DFT-PBEsol predicts that BaPb2 in Pnma has an average volume per atom of 36 Å³/atom.
GFN1-xTB (tight binding) predicts that C (carbon) in Fd-3m has an average volume per atom of 6 Å³/atom. As measured, C (Fd-3m) has a volume of 5.67 Å³/atom (323 K, diffraction).